Compound  Space group  Theory  V/N [Å³ per atom]  experiment
SmPdSn  #62  r²SCAN  22.9  volume = 22.48 Å³/atom (diffraction)